At the PET-OMAD-S (machine-learned potential) level, Ga (Cmce) (-1.5% biaxial strain parallel to (001)) shows a cell volume per atom of 18.7 A^3/atom. Experimentally, unstrained Ga (Cmce) has a volume of 19.47 Å³/atom (diffraction).

According to PBE, GeSc2SeTe3 (Imm2) (-2.4% biaxial strain in the (001) plane) has a cell volume per atom of 27.2 A^3/atom.

At the PBEsol level, MoFeGa (I4mm) (uniaxial [001] strain of +1.2%) (remark: doubtful) shows a cell volume per atom of 13.0 A^3/atom.

According to PBE, SnSi3CGe3 (Amm2) has a cell volume per atom of 19.2 A^3/atom.